Calculated properties

cubic CoMn2O4 (Fd-3m, #227) by PET-OMat-S (machine-learned potential) (remark: not the ground state) => atomic volume 11.2 Å³ per atom
Tb6Co2Sn (Immm) by PBE => formation energy from the elements -0.32 eV/atom
hcp Ag (P63/mmc, #194) by r2SCAN (remark: without LO-TO splitting) => ω_max(Γ) 167 1/cm
orthorhombic CuPd5P2As2 (Fmm2, #42) by rev-vdW-DF2 => DOS within ~0.2 eV of EF 0.608 states/eV per atom
orthorhombic TiMo2 (Fmmm, #69) by EAM (force field) => atomic volume 16.2 Å³ per atom
Nb2W3C2N3 (Pm) by PET-OMat-S (machine-learned potential) (remark: without LO-TO splitting) => ω_max(Γ) 667 1/cm
AlH3 (R-3c), -2% uniaxial strain along [0001] by GW (G₀W₀@PBE) => theoretical bandgap energy 4.41 eV; vs observed: unstrained AlH3 (R-3c): optical gap 3.72 eV (powder, UV-vis diffuse reflectance absorption edge)
cubic PtAg3 (Pm-3m, #221) by vdW-DF2 => DOS within ~0.2 eV of EF 0.277 states/eV per atom, average Fermi velocity 10.11 10⁵ m/s, polycrystalline shear modulus in the Voigt-Reuss-Hill approximation 23.91 GPa, polycrystalline Young's modulus (Hill) 65.66 GPa, elastic stiffness c11 102.7 GPa, elastic stiffness c12 78.05 GPa